Relaxed structures from a DFT study of interstitial Cr in PbZrO3 (Pbam)

They can include metastable forms and reference structures, such as a clean host or a free molecule. Learned potentials proposed many of the starting structures, and made any amorphous part.

A periodic cell (CrO48Pb16Zr16, charge +2, net moment 4 μB), relaxed in HSE06:
81
Lattice="-5.9157 0 8.2202 5.9157 0 8.2202 0 11.8259 0" pbc="T T T"
O -0.145 8.991 1.733
O 0.152 2.865 1.943
Zr -1.408 7.379 2.048
Zr 1.415 4.511 2.108
Zr 1.474 10.299 2.108
O 0.01 5.945 2.232
O -0.016 11.81 2.41
Pb 1.126 1.475 3.986
Pb -1.832 4.437 4.049
O -1.342 1.806 4.091
O 1.632 4.093 4.134
O -1.634 7.737 4.082
O 1.339 10.024 4.125
Pb 1.829 7.394 4.168
Pb -1.129 10.355 4.229
O 0.014 0.021 5.806
O -2.956 5.913 5.808
O 2.963 5.908 5.834
O -0.012 5.885 5.983
Zr -1.477 1.531 6.108
Zr -1.418 7.319 6.107
O 2.962 11.821 6.088
O -2.956 -0.001 6.219
Zr 4.343 1.452 6.168
Zr 1.406 4.451 6.168
Zr 1.569 10.377 6.17
O -2.777 3.098 6.335
O -3.149 8.725 6.334
O -0.156 8.966 6.272
O 3.081 3.048 6.428
O 2.817 8.765 6.417
O 0.142 2.839 6.483
Cr -2.959 0.002 8.218
O -1.385 1.207 8.218
O 4.72 1.282 8.219
Pb 1.236 1.556 8.211
Pb -4.872 1.98 8.215
Pb -1.816 4.283 8.215
Pb 4.088 4.371 8.214
O -4.239 4.567 8.217
O 1.765 4.767 8.218
O 4.148 7.064 8.218
O -1.679 7.264 8.218
Pb -4.102 7.546 8.221
Pb 1.825 7.459 8.222
Pb -1.047 9.85 8.221
Pb 4.678 10.275 8.224
O 1.193 10.547 8.217
O -4.534 10.623 8.218
O 0.15 2.832 9.956
O 3.095 3.063 10.018
O 2.831 8.781 10.008
O -2.769 3.104 10.102
O -3.142 8.732 10.101
O -2.962 0.005 10.217
O -0.146 8.957 10.161
O 2.952 0.007 10.347
Zr -1.475 1.53 10.327
Zr 4.344 1.452 10.266
Zr 1.404 4.452 10.265
Zr -1.419 7.321 10.33
Zr 1.57 10.377 10.267
O -0.025 5.873 10.455
O 0.009 0.016 10.633
O -2.962 5.917 10.627
O 2.951 5.921 10.602
Pb -1.128 10.357 12.216
O -1.345 1.805 12.345
O 1.632 4.095 12.3
Pb 1.826 7.391 12.286
O 1.342 10.025 12.311
Pb 1.126 1.472 12.441
Pb -1.829 4.439 12.369
O -1.635 7.735 12.356
O -0.011 11.814 14.023
O 0.024 5.958 14.201
Zr 1.416 4.509 14.326
Zr 1.473 10.299 14.329
Zr -1.406 7.378 14.391
O 0.143 2.872 14.495
O -0.153 8.999 14.699

A periodic cell (CrO48Pb16Zr16, charge +1, net moment 3 μB), relaxed in HSE06 with forces of up to 0.11 eV/Å left:
81
Lattice="-5.9157 0 8.2202 5.9157 0 8.2202 0 11.8259 0" pbc="T T T"
O 0.145 2.86 1.841
O -0.153 8.997 1.865
Zr 1.404 4.481 2.022
Zr -1.407 7.4 2.076
O 0 5.93 2.207
O -0.067 11.808 2.38
Cr 2.956 0.01 4.108
O -1.773 1.53 4.109
Pb 0.903 1.773 4.106
O 1.649 4.146 4.107
Pb -1.883 4.48 4.098
Pb 1.878 7.37 4.118
O -1.669 7.751 4.108
O 1.686 10.288 4.108
Pb -1.345 10.591 4.118
O -2.955 5.916 5.757
O 2.962 5.916 5.777
O -0.058 11.816 5.837
O 0.014 5.942 6.011
O 2.962 0.003 6.087
Zr -1.404 7.399 6.142
Zr -1.561 1.478 6.198
Zr 4.446 1.515 6.198
Zr 1.407 4.477 6.195
Zr 1.466 10.328 6.197
Zr -4.359 10.367 6.202
O -2.945 11.818 6.248
O -0.163 9.007 6.343
O 0.139 2.864 6.373
O -2.811 3.084 6.448
O 3.13 3.09 6.426
O -3.125 8.742 6.433
O 2.77 8.739 6.416
O -1.162 1.145 8.229
O 4.753 1.145 8.209
Pb -4.686 1.511 8.227
Pb 1.232 1.505 8.205
Pb -1.79 4.378 8.21
Pb 4.127 4.375 8.225
O -4.149 4.781 8.207
O 1.764 4.777 8.231
O -1.768 7.068 8.205
O 4.146 7.065 8.23
Pb -4.132 7.465 8.213
Pb 1.786 7.462 8.226
Pb -1.238 10.343 8.232
Pb 4.681 10.335 8.21
O -4.759 10.691 8.23
O 1.156 10.69 8.206
O -2.777 3.099 10.017
O 3.116 3.095 10
O -3.137 8.749 10.014
O 2.803 8.752 9.993
O 0.155 2.839 10.087
O -0.147 8.982 10.076
O 2.95 0.012 10.19
Zr -1.47 1.514 10.238
Zr 4.356 1.475 10.239
Zr -1.411 7.364 10.241
Zr -4.45 10.327 10.241
Zr 1.557 10.364 10.235
O -2.958 0.007 10.35
Zr 1.4 4.444 10.294
O -0.016 5.903 10.425
O 0.058 0.029 10.595
O -2.962 5.924 10.66
O 2.955 5.921 10.68
Pb 1.337 1.253 12.319
O -1.684 1.553 12.329
O 1.664 4.09 12.329
Pb -1.882 4.473 12.319
Pb 1.88 7.362 12.339
O -1.651 7.697 12.33
Pb -0.906 10.063 12.331
O 1.741 10.3 12.328
O 0.067 0.037 14.062
O -0.001 5.915 14.232
Zr 1.403 4.442 14.362
Zr -1.409 7.36 14.416
O 0.146 2.849 14.58
O -0.153 8.986 14.583

A periodic cell (CrO48Pb16Zr16, net moment 2 μB), relaxed in HSE06:
81
Lattice="-5.9157 0 8.2202 5.9157 0 8.2202 0 11.8259 0" pbc="T T T"
O 0.145 2.868 1.855
O -0.169 9.004 1.854
Zr 1.401 4.484 2.026
Zr -1.405 7.407 2.068
O 0.002 5.94 2.195
O -0.06 11.819 2.392
Cr 2.957 0.008 4.108
O -1.746 1.574 4.109
Pb 0.915 1.768 4.105
O 1.655 4.155 4.108
Pb -1.879 4.468 4.099
Pb 1.873 7.385 4.119
O -1.669 7.765 4.109
O 1.611 10.244 4.107
Pb -1.299 10.562 4.114
O -2.955 5.917 5.748
O 2.963 5.915 5.785
O -0.055 11.824 5.826
O 0.016 5.95 6.022
O 2.96 0.002 6.146
Zr -1.562 1.477 6.197
Zr 4.4 1.481 6.166
Zr 1.404 4.479 6.191
Zr -1.403 7.405 6.15
Zr -4.358 10.367 6.201
Zr 1.51 10.361 6.164
O -2.951 11.824 6.244
O 0.14 2.872 6.363
O -2.806 3.087 6.45
O 3.125 3.095 6.41
O -3.127 8.741 6.437
O 2.774 8.735 6.399
O -0.177 9.01 6.359
O -1.15 1.162 8.22
O 4.766 1.161 8.22
Pb -4.729 1.514 8.202
Pb 1.189 1.51 8.231
Pb -1.79 4.358 8.226
Pb 4.127 4.357 8.21
O -4.15 4.782 8.212
O 1.766 4.78 8.226
O -1.769 7.068 8.211
O 4.147 7.066 8.225
Pb -4.131 7.481 8.228
Pb 1.786 7.48 8.212
Pb -1.196 10.335 8.208
Pb 4.721 10.332 8.235
O -4.771 10.675 8.219
O 1.144 10.675 8.215
O -2.782 3.103 10.033
O 3.118 3.096 9.995
O -3.133 8.743 10.031
O 2.798 8.751 9.991
O 0.168 2.837 10.07
O -0.148 8.974 10.084
O 2.954 0.008 10.193
Zr 4.354 1.474 10.24
Zr -1.408 7.361 10.246
Zr 1.558 10.364 10.237
O -2.958 0.007 10.291
Zr -1.514 1.481 10.273
Zr 1.399 4.437 10.286
Zr -4.404 10.36 10.272
O -0.015 5.896 10.415
O 0.056 0.022 10.606
O -2.962 5.923 10.651
O 2.955 5.922 10.688
Pb 1.297 1.275 12.323
O -1.611 1.596 12.33
O 1.664 4.077 12.328
Pb -1.877 4.46 12.318
Pb 1.875 7.37 12.339
O -1.657 7.688 12.329
Pb -0.917 10.068 12.332
O 1.719 10.264 12.328
O 0.06 0.027 14.049
O -0.001 5.907 14.242
Zr 1.402 4.434 14.369
Zr -1.405 7.358 14.412
O 0.16 2.844 14.592
O -0.154 8.979 14.571

A periodic cell (CrO48Pb16Zr16, charge -1, net moment 3 μB), relaxed in HSE06:
81
Lattice="-5.9157 0 8.2202 5.9157 0 8.2202 0 11.8259 0" pbc="T T T"
O 0.187 2.871 1.76
O -0.143 8.985 1.931
Zr 1.429 4.492 2.006
Zr -1.394 7.426 2.063
Zr -1.521 1.496 2.168
O -0.016 5.909 2.166
O -0.053 11.787 2.417
O -2.277 1.08 4.108
Pb 0.858 1.842 4.109
O 1.59 4.171 4.109
Pb -1.812 4.549 4.104
Pb 1.86 7.389 4.11
O -1.682 7.672 4.108
O 1.75 10.223 4.107
Pb -1.43 10.622 4.108
O -2.972 5.926 5.79
O 2.95 5.932 5.761
O -0.056 11.784 5.808
Zr -1.52 1.5 6.046
O -0.014 5.91 6.053
Zr 4.401 1.49 6.186
Zr 1.429 4.492 6.212
Zr -1.394 7.426 6.154
Zr 1.51 10.349 6.15
Zr -4.373 10.398 6.229
O 3.013 11.787 6.167
O -2.771 3.082 6.338
O -0.14 8.98 6.282
O 3.166 3.129 6.412
O -3.115 8.742 6.435
O 2.779 8.723 6.425
O -2.808 11.665 6.37
O 0.186 2.872 6.463
Pb -1.303 10.526 8.068
O -1.164 1.172 8.159
Pb -4.752 1.552 8.183
Pb -1.751 4.338 8.176
O -4.121 4.763 8.199
O 1.798 4.763 8.239
O -1.757 7.066 8.217
O 4.162 7.067 8.22
Pb -4.117 7.525 8.21
Pb 1.799 7.524 8.228
O -4.778 10.578 8.241
O 1.142 10.574 8.194
O 4.752 1.171 8.28
Pb 1.164 1.553 8.252
Pb 4.166 4.337 8.262
Pb 4.613 10.517 8.361
O 0.163 2.883 10
O -2.747 3.132 10.028
O -3.136 8.725 10.011
O 2.801 8.741 10.002
O 3.147 3.084 10.102
O 3.111 11.662 10.067
Zr -1.41 7.373 10.235
Zr 1.543 10.397 10.207
Zr -1.514 1.491 10.251
Zr 1.408 4.468 10.292
O -0.123 8.955 10.267
Zr -4.405 10.352 10.285
O -2.901 11.789 10.267
O -0.037 5.887 10.421
O 0.127 0.104 10.484
O 2.943 5.928 10.648
O -2.968 5.934 10.677
Cr -2.929 0.09 12.328
Pb 1.214 1.419 12.33
O -1.502 1.618 12.329
O 1.627 4.116 12.328
Pb -1.884 4.437 12.327
Pb 1.874 7.383 12.329
O -1.685 7.716 12.329
Pb -0.906 9.989 12.327
O 1.54 10.233 12.329
O 0.126 0.105 14.172
O -0.034 5.889 14.235
Zr 1.409 4.469 14.365
Zr -1.409 7.372 14.422
O -0.125 8.958 14.393
O 0.161 2.884 14.656

A periodic cell (CrO48Pb16Zr16, charge -2, net moment 2 μB), relaxed in HSE06 with forces of up to 0.12 eV/Å left:
81
Lattice="-5.9157 0 8.2202 5.9157 0 8.2202 0 11.8259 0" pbc="T T T"
Zr -1.409 7.366 2.028
Zr -1.512 1.501 2.127
O -0.135 8.945 2.107
O -0.142 11.69 2.135
O -0.01 5.886 2.161
O 0.173 2.772 2.275
O -1.715 1.634 4.106
Pb 1.326 1.75 4.133
O 1.737 4.096 4.099
Pb -1.84 4.459 4.138
Pb 1.836 7.354 4.126
O -1.728 7.731 4.112
Pb -1.299 10.093 4.129
O 1.677 10.196 4.103
O -2.963 5.926 5.735
O 2.953 5.911 5.826
O -0.166 9.033 5.949
O 0.066 0.077 6.006
O -0.003 5.927 6.033
O 0.145 2.869 6.062
Zr 1.503 10.353 6.096
O -2.97 0.017 6.18
Zr -1.498 1.447 6.164
Zr 1.413 4.456 6.196
Zr -1.444 7.351 6.231
O 2.89 0.053 6.446
O -2.815 3.125 6.407
O 3.121 3.078 6.433
O -3.072 8.729 6.437
O 2.783 8.741 6.395
Pb 1.367 1.086 8.101
Cr -2.971 0.005 8.219
O -1.366 1.346 8.234
O 4.764 1.39 8.197
Pb -4.774 2.088 8.215
Pb 4.15 4.258 8.199
Pb -1.706 4.359 8.221
O 1.633 4.676 8.226
O -3.993 5.082 8.215
O -1.908 6.75 8.219
O 4.259 7.155 8.206
Pb -4.202 7.456 8.211
Pb 1.798 7.581 8.226
Pb -1.171 9.752 8.227
O -4.576 10.487 8.199
O 1.137 10.462 8.232
Pb 4.654 10.701 8.466
O 2.949 0.023 9.949
O -2.832 3.117 10
O 3.125 3.091 10.015
O -3.083 8.728 10.01
O 2.814 8.78 9.991
Zr -4.467 4.476 10.204
Zr -1.427 7.364 10.216
O -2.975 0.014 10.262
Zr -1.497 1.451 10.295
Zr 1.404 4.45 10.264
Zr -4.39 10.362 10.276
O 0.114 2.881 10.434
O 0.001 5.934 10.405
Zr 1.498 10.382 10.357
O 0.037 0.053 10.594
O 2.943 5.934 10.608
O -0.122 9.027 10.586
O -2.968 5.919 10.695
O -1.854 1.688 12.331
Pb 1.3 1.7 12.327
O 1.75 4.125 12.34
Pb -1.818 4.414 12.334
Pb 1.822 7.396 12.32
O -1.756 7.704 12.316
Pb -1.294 10.123 12.342
O 1.86 10.168 12.324
O -0.056 11.765 14.047
O 0.132 2.793 14.081
O -0.104 8.939 14.209
Zr -1.502 1.433 14.307
O -0.011 5.888 14.266
Zr 1.426 4.457 14.447
Zr -1.404 7.383 14.388
Zr 1.496 10.382 14.357

A periodic cell (CrO48Pb16Zr16, charge -3, net moment 1 μB), relaxed in HSE06 with forces of up to 0.11 eV/Å left:
81
Lattice="-5.9157 0 8.2202 5.9157 0 8.2202 0 11.8259 0" pbc="T T T"
O -0.269 9.021 1.821
O 0.037 3 1.859
Zr 1.411 4.444 2.027
Zr -1.419 7.381 2.03
Zr -1.513 1.486 2.128
O 0.112 6.048 2.185
Zr 1.571 10.384 2.312
O -0.033 11.806 2.266
Pb 0.985 1.446 4.108
O -2.164 1.628 4.105
O 1.684 4.242 4.111
Pb -1.894 4.402 4.111
Pb 1.755 7.33 4.106
O -1.638 7.778 4.109
O 0.863 9.592 4.108
Pb -1.353 10.155 4.092
O -2.889 5.888 5.717
O 3.095 5.849 5.844
Zr 1.572 10.387 5.902
O 0.107 6.04 6.032
O -0.046 11.783 5.985
Zr -1.506 1.486 6.083
O 3.082 11.801 6.113
Zr 4.413 1.524 6.177
Zr 1.412 4.446 6.194
Zr -1.418 7.38 6.184
O 2.721 8.653 6.243
Zr -4.374 10.372 6.221
O -3.163 8.722 6.345
O -2.904 11.794 6.302
O 0.042 3.001 6.375
O 3.084 3.086 6.446
O -0.251 8.999 6.404
O -2.85 3.075 6.468
Pb -1.124 10.453 8.045
Pb -4.724 1.369 8.082
Pb 1.741 7.59 8.114
O 1.281 10.539 8.136
O -1.218 1.294 8.167
Pb -1.764 4.247 8.22
Pb 4.147 4.257 8.213
O -4.152 4.866 8.224
O 1.766 4.864 8.215
O -1.785 7.146 8.216
O 4.139 7.154 8.22
O 4.709 1.278 8.272
Pb -4.168 7.567 8.316
O -4.651 10.559 8.302
Pb 1.18 1.385 8.356
Pb 4.778 10.449 8.372
O 0.093 2.999 9.966
O -2.831 3.09 9.993
O 3.06 3.069 9.959
O 2.749 8.718 10.097
O 3.023 11.778 10.135
Zr 1.421 4.454 10.247
Zr -1.399 7.343 10.229
O -3.202 8.65 10.193
O -0.199 9.045 10.158
Zr 1.538 10.371 10.215
O 0.206 0.21 10.285
Zr -1.508 1.524 10.264
O -2.833 11.794 10.323
O 0.108 6.016 10.417
O -2.827 5.852 10.599
O 3.03 5.887 10.72
Cr -2.706 0.184 12.327
Pb 1.321 1.219 12.332
O -1.311 1.683 12.331
O 1.654 4.121 12.328
Pb -1.883 4.478 12.328
Pb 1.837 7.311 12.327
O -1.534 7.657 12.328
Pb -1.191 9.9 12.329
O 1.6 10.438 12.33
O 0.112 6.019 14.242
O 0.204 0.209 14.366
Zr 1.422 4.452 14.411
Zr -1.399 7.343 14.426
O -0.201 9.052 14.491
O 0.092 3 14.693

A periodic cell (CrO48Pb16Zr16, charge -4, net moment 2 μB), relaxed in HSE06:
81
Lattice="-5.9157 0 8.2202 5.9157 0 8.2202 0 11.8259 0" pbc="T T T"
O 0.127 2.912 1.882
O -0.318 9.049 1.897
O 0.043 0.012 1.961
Zr 1.417 4.493 2.058
Zr -1.555 1.484 2.193
O 0.032 5.982 2.219
Zr 1.573 10.386 2.308
Pb -1.417 10.131 4.017
Pb 0.887 1.438 4.091
O -2.322 1.755 4.109
O 1.652 4.243 4.112
Pb -1.875 4.457 4.147
Pb 1.8 7.366 4.127
O -1.679 7.807 4.125
O 0.912 9.633 4.124
O -2.947 5.901 5.707
O 3.043 5.871 5.811
Zr 1.598 10.387 5.934
Zr -1.523 1.489 6.024
O 0.002 5.937 6.013
O 2.991 0.06 6.173
Zr 4.429 1.498 6.179
Zr 1.418 4.478 6.169
Zr -1.454 7.36 6.212
O 2.741 8.665 6.22
Zr -4.35 10.44 6.183
O 0.154 2.898 6.307
O -2.874 11.808 6.288
O 0.018 11.798 6.316
O 3.169 3.133 6.369
O -2.756 3.157 6.371
O -3.133 8.72 6.39
O -0.201 8.934 6.446
Pb -1.069 10.421 8.053
Pb 1.107 1.446 8.178
O -1.292 1.582 8.156
Pb -1.746 4.139 8.212
Pb 4.136 4.19 8.224
O -4.19 4.689 8.225
O 1.751 4.698 8.213
O -1.813 7.109 8.214
O 4.233 7.204 8.213
Pb 1.605 7.843 8.171
O 1.45 10.268 8.174
Pb -4.819 1.542 8.304
O 4.649 1.492 8.276
Pb -4.226 7.81 8.273
O -4.558 10.257 8.286
Pb 4.833 10.477 8.383
O -0.12 8.884 9.943
O 3.126 3.107 10.018
O 0.114 0.079 10.075
O 0.203 2.881 10.126
O -2.792 3.098 10.058
O 2.727 8.675 10.143
Zr 1.427 4.488 10.233
Zr -1.422 7.324 10.212
Zr 4.458 7.359 10.217
O -3.179 8.675 10.206
O 3.066 11.73 10.197
Zr -1.502 1.502 10.259
Zr 1.499 10.404 10.306
O -2.849 11.795 10.314
O 0.025 5.92 10.425
O -2.886 5.85 10.623
O 2.988 5.893 10.716
O -1.316 1.615 12.324
O 1.647 4.052 12.328
Pb -1.89 4.458 12.344
Pb 1.817 7.519 12.285
O -1.576 7.695 12.298
Pb -1.083 9.978 12.316
Cr -2.792 0.188 12.356
Pb 1.285 1.724 12.367
O 1.962 10.176 12.358
O 0.015 5.936 14.225
Zr 1.424 4.522 14.431
Zr -1.424 7.372 14.417
O -0.152 8.995 14.427
O 0.087 0.043 14.455
O 0.236 2.87 14.547

A periodic cell (CrO48Pb16Zr16, charge -4), relaxed in HSE06 with forces of up to 0.10 eV/Å left:
81
Lattice="-5.9157 0 8.2202 5.9157 0 8.2202 0 11.8259 0" pbc="T T T"
O 0.066 2.992 1.857
O -0.313 9.023 1.889
O 0.031 11.809 1.937
Zr 1.429 4.47 2.03
Zr -1.478 1.476 2.198
O 0.084 6.022 2.162
Zr 1.602 10.41 2.317
Pb 1.045 1.379 4.104
O -2.265 1.624 4.108
O 1.667 4.258 4.11
Pb -1.912 4.376 4.121
Pb 1.767 7.324 4.109
O -1.607 7.723 4.112
O 0.849 9.662 4.111
Pb -1.375 10.01 4.063
O -2.913 5.887 5.719
O 3.07 5.868 5.814
Zr 1.602 10.408 5.903
Zr -1.475 1.474 6.017
O 0.076 6.012 6.055
Zr 4.37 1.481 6.163
Zr 1.428 4.473 6.189
Zr -1.441 7.348 6.207
O 2.71 8.647 6.171
O -3.164 8.719 6.24
Zr -4.371 10.414 6.193
O 3.161 11.71 6.209
O -2.796 11.726 6.315
O 0.037 11.811 6.315
O 0.072 2.988 6.355
O -2.809 3.086 6.37
O 3.116 3.109 6.389
O -0.275 8.998 6.364
Pb -1.136 10.479 7.973
Pb -4.819 1.547 8.149
Pb 1.678 7.835 8.111
O -1.306 1.555 8.158
Pb -1.735 4.101 8.193
Pb 4.175 4.111 8.243
O -4.178 4.702 8.211
O 1.737 4.697 8.228
O -1.777 7.256 8.23
O 4.154 7.27 8.208
O 1.428 10.214 8.161
Pb 1.094 1.538 8.282
O 4.619 1.531 8.278
Pb -4.218 7.829 8.308
O -4.522 10.216 8.278
Pb 4.796 10.483 8.45
O 0.209 0.196 10.128
O 0.128 2.953 10.053
O -2.8 3.113 10.054
O 3.105 3.083 10.059
O 3.112 11.728 10.131
Zr 1.42 4.474 10.248
Zr -1.407 7.344 10.237
Zr 4.47 7.337 10.226
O 2.74 8.709 10.225
Zr 1.54 10.415 10.239
O -2.756 11.708 10.223
Zr -1.548 1.48 10.274
O -3.211 8.647 10.26
O -0.186 9.03 10.261
O 0.081 5.995 10.445
O -2.848 5.869 10.629
O 3.002 5.889 10.723
Cr -2.739 0.175 12.328
Pb 1.271 1.408 12.335
O -1.333 1.642 12.329
O 1.655 4.073 12.329
Pb -1.893 4.439 12.327
Pb 1.813 7.376 12.307
O -1.565 7.694 12.327
Pb -1.253 9.935 12.323
O 1.541 10.485 12.329
O 0.079 5.996 14.218
Zr 1.421 4.485 14.411
Zr -1.407 7.349 14.417
O -0.188 9.039 14.389
O 0.222 0.207 14.51
O 0.129 2.958 14.616

A periodic cell (CrO48Pb16Zr16, charge -4), relaxed in HSE06:
81
Lattice="-5.9157 0 8.2202 5.9157 0 8.2202 0 11.8259 0" pbc="T T T"
O 0.031 11.803 1.667
O 0.029 3.044 1.771
O -0.314 9.049 1.872
Zr 1.436 4.465 2.038
Zr -1.433 7.342 2.005
Zr -1.482 1.477 2.164
O 0.091 6.03 2.157
Zr 1.559 10.385 2.274
Pb 0.862 1.321 4.107
O -2.233 1.712 4.109
O 1.639 4.284 4.11
Pb -1.863 4.425 4.115
Pb 1.765 7.325 4.111
O -1.58 7.715 4.112
O 0.847 9.672 4.111
Pb -1.39 10.017 4.065
O -2.885 5.864 5.748
O 3.061 5.879 5.817
Zr 1.559 10.385 5.944
Zr -1.481 1.477 6.055
O 0.09 6.027 6.061
O 3.11 11.751 6.135
Zr 4.418 1.494 6.169
Zr -4.469 4.512 6.224
Zr 1.434 4.465 6.183
Zr -1.431 7.349 6.206
O -3.166 8.689 6.202
O 2.701 8.653 6.15
Zr -4.375 10.414 6.185
O 3.123 3.107 6.324
O -2.788 11.711 6.283
O 0.03 3.041 6.442
O -2.812 3.081 6.369
O -0.272 9.019 6.386
O 0.029 11.794 6.551
Pb -1.207 10.462 8.02
Pb 1.696 7.807 8.118
Pb -4.799 1.494 8.224
Pb 1.114 1.49 8.211
O -1.349 1.605 8.185
Pb -1.704 4.085 8.178
O -4.167 4.706 8.22
O 1.749 4.706 8.22
O -1.785 7.276 8.23
O 4.138 7.293 8.209
O 1.526 10.164 8.179
O 4.561 1.61 8.253
Pb 4.218 4.079 8.258
Pb -4.197 7.798 8.296
O -4.428 10.159 8.26
Pb 4.735 10.467 8.394
O 0.16 0.129 10.055
O 0.176 2.923 10.129
O -2.796 3.103 10.109
O 3.105 3.086 10.073
Zr 1.448 4.504 10.213
Zr -1.411 7.329 10.236
Zr 1.538 10.417 10.244
O 3.131 11.708 10.168
Zr -1.498 1.494 10.268
O -3.215 8.657 10.279
O 2.737 8.677 10.268
O -0.18 9.015 10.266
O -2.805 11.749 10.297
O 0.08 5.986 10.411
O -2.853 5.876 10.622
O 3.025 5.874 10.703
Cr -2.799 0.184 12.327
O -1.357 1.635 12.329
Pb 1.354 1.748 12.334
O 1.671 4.067 12.33
Pb -1.906 4.421 12.334
Pb 1.823 7.499 12.298
O -1.549 7.665 12.328
Pb -1.197 9.893 12.325
O 1.517 10.306 12.329
O 0.069 5.98 14.257
Zr -1.411 7.332 14.42
O -0.187 9.021 14.382
O 0.178 2.923 14.536
O 0.159 0.129 14.602

A periodic cell (CrO48Pb16Zr16, charge -4, net moment 4 μB), relaxed in HSE06:
81
Lattice="-5.9157 0 8.2202 5.9157 0 8.2202 0 11.8259 0" pbc="T T T"
O -0.029 3.104 1.636
O -0.16 8.931 1.757
Zr -1.39 7.392 2.032
Zr -1.476 1.509 2.152
O 0.096 6.008 2.206
Zr 1.559 10.353 2.249
O -0.112 11.689 2.331
O -2.253 1.492 4.105
Pb 0.876 1.712 4.104
O 1.632 4.152 4.113
Pb -1.875 4.456 4.122
Pb 1.772 7.335 4.096
O -1.625 7.77 4.108
O 0.883 9.689 4.109
Pb -1.358 10.338 4.087
O -2.918 5.905 5.709
O 3.045 5.852 5.807
O -0.151 11.636 5.946
O 0.069 5.982 6.01
Zr 1.563 10.348 5.969
Zr -1.476 1.507 6.057
O 3.024 11.804 6.134
Zr 4.409 1.502 6.189
Zr 1.434 4.455 6.237
Zr -1.397 7.391 6.177
Zr -4.364 10.391 6.192
O 2.746 8.67 6.287
O -2.918 11.806 6.335
O -2.807 3.105 6.429
O -3.11 8.748 6.397
O 3.095 3.074 6.497
O -0.125 8.888 6.474
O 0.01 3.068 6.565
Pb -1.153 10.482 7.979
Pb -4.682 1.364 8.103
O 1.274 10.562 8.143
O -1.17 1.218 8.161
Pb -1.681 4.262 8.184
O -4.165 4.868 8.199
O 1.741 4.875 8.242
O -1.773 7.099 8.222
O 4.15 7.113 8.218
Pb 1.726 7.597 8.158
O 4.761 1.194 8.28
Pb 1.211 1.414 8.323
Pb 4.235 4.268 8.256
Pb -4.175 7.566 8.265
O -4.666 10.605 8.3
Pb 4.757 10.472 8.404
O 0.103 2.976 9.971
O -2.817 3.082 9.952
O 3.081 3.08 9.982
O -3.193 8.657 10.15
O 2.778 8.72 10.068
O -0.156 8.986 10.13
O 3.03 11.776 10.112
Zr -4.485 4.439 10.205
Zr -1.396 7.361 10.233
Zr 1.554 10.4 10.232
Zr -1.507 1.501 10.251
Zr 1.427 4.456 10.256
O -2.906 11.822 10.304
O 0.177 0.17 10.352
O 0.074 5.983 10.462
O -2.87 5.852 10.639
O 3.011 5.896 10.729
Cr -2.809 0.207 12.329
Pb 1.313 1.345 12.336
O -1.397 1.715 12.331
O 1.664 4.07 12.328
Pb -1.88 4.488 12.33
Pb 1.869 7.394 12.299
O -1.608 7.68 12.331
Pb -1.136 9.969 12.321
O 1.741 10.367 12.331
O 0.063 5.971 14.203
O 0.167 0.161 14.303
Zr 1.423 4.455 14.402
Zr -1.394 7.361 14.426
O -0.14 8.977 14.559
O 0.107 2.971 14.675

A periodic cell (CrO48Pb16Zr16, charge -4, net moment 2 μB), relaxed in HSE06 with forces of up to 0.12 eV/Å left:
81
Lattice="-5.9157 0 8.2202 5.9157 0 8.2202 0 11.8259 0" pbc="T T T"
O 0.058 2.971 1.948
O -0.318 9.05 1.859
Zr 1.411 4.442 2.046
Zr -1.435 7.354 2.002
Zr -1.524 1.497 2.148
O 0.038 0.039 2.163
O 0.077 6.016 2.213
Zr 1.58 10.402 2.307
Pb -1.418 10.175 3.962
Pb 0.897 1.466 4.124
O -2.311 1.699 4.087
O 1.658 4.237 4.126
Pb 1.788 7.353 4.083
O -1.678 7.813 4.12
O 0.911 9.608 4.116
Pb -1.881 4.435 4.159
O -2.944 5.899 5.731
O 3.047 5.851 5.845
Zr 1.583 10.391 5.91
Zr -1.526 1.474 6.014
O -0.001 5.951 6.01
O 3.069 11.811 6.124
Zr 4.429 1.507 6.184
Zr 1.413 4.502 6.179
Zr -1.464 7.378 6.189
O 2.772 8.69 6.237
O -0.018 11.747 6.274
O -2.898 11.792 6.298
O 0.142 2.925 6.407
O -2.764 3.133 6.375
O 3.133 3.092 6.426
O -3.106 8.77 6.472
O -0.188 8.922 6.453
Pb -1.141 10.47 7.973
Pb 1.612 7.841 8.125
Pb -4.703 1.236 8.187
O -1.28 1.469 8.16
Pb 1.096 1.557 8.192
Pb -1.765 4.197 8.199
Pb 4.144 4.222 8.219
O 1.752 4.744 8.216
O -4.177 4.755 8.222
O -1.788 7.095 8.227
O 4.184 7.157 8.229
O 1.429 10.273 8.175
O 4.712 1.4 8.274
Pb -4.194 7.676 8.258
Pb 4.813 10.402 8.321
O -4.62 10.529 8.296
O -2.789 3.127 10.045
O 3.094 3.093 9.97
O 0.174 2.924 10.051
O 2.704 8.639 10.141
O -0.173 8.969 10.137
O 0.109 0.079 10.238
Zr 1.432 4.494 10.229
Zr -1.428 7.353 10.232
O -3.219 8.654 10.162
Zr 1.538 10.448 10.247
O 3.096 11.719 10.151
O -2.904 0.033 10.267
Zr -1.508 1.513 10.26
O 0.064 5.977 10.445
O -2.871 5.862 10.643
O 3.007 5.884 10.722
Pb 1.801 7.505 12.152
Cr -2.784 0.195 12.301
O -1.333 1.652 12.333
O 1.657 4.051 12.313
Pb -1.887 4.473 12.336
O -1.577 7.694 12.336
Pb -1.075 9.983 12.301
O 1.995 10.188 12.318
Pb 1.275 1.673 12.387
O 0.008 5.92 14.236
Zr 1.518 10.371 14.33
O 0.151 0.102 14.406
Zr 1.415 4.499 14.426
Zr -1.418 7.354 14.435
O 0.212 2.884 14.502
O -0.107 8.931 14.668
